DFT results

Q: What does revPBE give for BaSrZr2O6 (space group Amm2)?
A: The me* is 0.54 m_e.

Q: What does PBE+D3(BJ) give for rhombohedral Bi₂InSbTe₆ (space group R3m) (-1.2% (0001) biaxial strain)?
A: The elastic strain energy is 1.857 meV per atom and the mean biaxial stress (tension positive) is -0.777 GPa.

Task: estimate the rigid-ion Morse (force field) result for tetragonal O₆SnSr₂Ti (space group P4/mmm) (P4/mmm ordered phase, 33% dissimilar pairs).
Answer: energy relative to the Fm3̄m ordering 8.387 meV per atom

Q: What does SevenNet-l3i5+D3(BJ) (machine-learned potential) give for hexagonal AgAsBa (space group P6₃/mmc) (under uniaxial strain of +0.75% in the [0001] direction)?
A: The volume per atom is 27.5 Å3/atom.
In experiments on unstrained AgAsBa (P63/mmc), the volume is 27.32 Å³/atom (diffraction).

Q: What does DFT (LDA) give for cubic Na₂S (space group Fm3̄m)?
A: The volume per atom is 21.7 Å3/atom.
Experiment gives Na2S (Fm-3m) a volume of 23.39 Å³/atom (diffraction).

Task: estimate the SCAN result for trigonal ordered CuAl₀.₅Ga₀.₅O₂ (space group P3̄1m) (remark: doubtful: it includes the strain energy of another functional's geometry).
Answer: energy relative to the P3̄m1 ordering -5.151 meV per atom

Q: What does PET-OMat-S (machine-learned potential) give for tetragonal AgCl₆CsKSb (space group P4₂/mmc)?
A: The K0 is 21 GPa.

Task: estimate the DFT-PBE result for cubic CaF₆MgRb₂ (space group Fm3̄m) (under uniaxial strain of -1% in the [001] direction).
Answer: theoretical smallest direct gap 6.800 eV

Task: estimate the Tersoff (force field) result for orthorhombic ordered Ge₀.₃₇₅Si₀.₆₂₅ (space group Pmm2) (+3% (001) biaxial strain).
Answer: volume per atom 21.6 Å3/atom

Task: estimate the DFT-r2SCAN result for calcite-type BGaO₃ (remark: doubtful).
Answer: hole effective mass (harmonic mean over directions) 1.413 m_e

Task: estimate the DFT-r2SCAN result for rhombohedral ordered In₀.₄Al₀.₆P₀.₄As₀.₆ (space group R3m).
Answer: theoretical smallest direct gap 1.458 eV

Task: estimate the MACE-MPA-0 (machine-learned potential) result for cubic AgBa₂Sb (space group Fm3̄m).
Answer: volume per atom 37.5 Å3/atom

Task: estimate the DFT-PBE result for tetragonal Au₂InSb₂ (space group I4/mmm).
Answer: volume per atom 26.7 Å3/atom

Task: estimate the DFT-HSE06 result for a free-standing 2D crystal of Bi₂STe₂ (uniaxially strained by +3.6% along a shortest lattice vector, transverse dimensions unchanged).
Answer: theoretical bandgap 1.26 eV

Task: estimate the DFT-r2SCAN result for tetragonal SrHfO3 (space group I4/mcm).
Answer: volumetric mass density 7.678 g/cm^3, ⟨dNN⟩ 2.179 angstrom, a 5.733 angstrom, c-axis length 8.267 angstrom and shortest Hf nearest-neighbor distance 2.067 angstrom
In experiments on SrHfO3 (orthorhombic perovskite, Pnma), the density is 7.6 g/cm³.

Task: estimate the DFT (LDA) result for Ga4Sb3Bi (space group P-43m) (+0.8% biaxial strain in the (001) plane).
Answer: near-Fermi-level density of states (DOS, window half-width ≈ 0.2 eV) 0.026 states/eV per atom

Q: What does DFT (LDA) give for orthorhombic CHf₂N (space group Imma)?
A: The theoretical bandgap is 0.00 eV.

Task: estimate the vdW-DF-cx result for tetragonal GaMn₂NNi (space group P4/mmm).
Answer: near-Fermi-level density of states (DOS, window half-width ≈ 0.2 eV) 0.575 states/eV per atom, spin polarisation in the vicinity of the Fermi level -1.56 % and largest local magnetic moment (spin contribution) 1.599 μ_B

Task: estimate the DFT-PBEsol result for HfZr4O10 (space group I4/mmm) (-2.25% biaxial strain in the (001) plane).
Answer: volume per atom 10.4 Å3/atom

Task: estimate the rev-vdW-DF2 result for trigonal BrISr (space group P3m1).
Answer: volume per atom 40.7 Å3/atom

Q: What does PBE+D3(BJ) give for trigonal Pt₂Se₆Sn (space group P3̄m1) (under uniaxial strain of +3% in the [0001] direction)?
A: The theoretical bandgap is 0.00 eV.

Task: estimate the PET-OMat-S (machine-learned potential) result for fct FePt.
Answer: stiffness matrix element C44 191.1 GPa, Poisson's ratio (Voigt–Reuss–Hill average) 0.258, longitudinal sound speed in the polycrystalline material 5.262 km s⁻¹, transverse sound velocity vt of the polycrystalline aggregate 3.005 km s⁻¹ and Debye temperature from elastic constants 422.7 K
When FePt (L1_0, P4/mmm) is measured, the Debye temperature is 340 K (correlated Debye model).

Q: What does DFT-PBEsol give for wurtzite-derived N₂SiZn (under uniaxial strain of +0.75% in the [100] direction)?
A: The volume per atom is 10.3 Å3/atom.

Q: What does DFT-r2SCAN give for cubic perovskite BaMoO₃ (+2% (110) biaxial strain)?
A: The volume per atom is 13.5 Å3/atom.